First-principles data

- monoclinic MgGeN<sub>2</sub> (Cm, #8): PBEsol theoretical band gap 1.37 eV [expt.: MgGeN2 (Pna21): band gap 4.28 eV (film, optical transmittance)]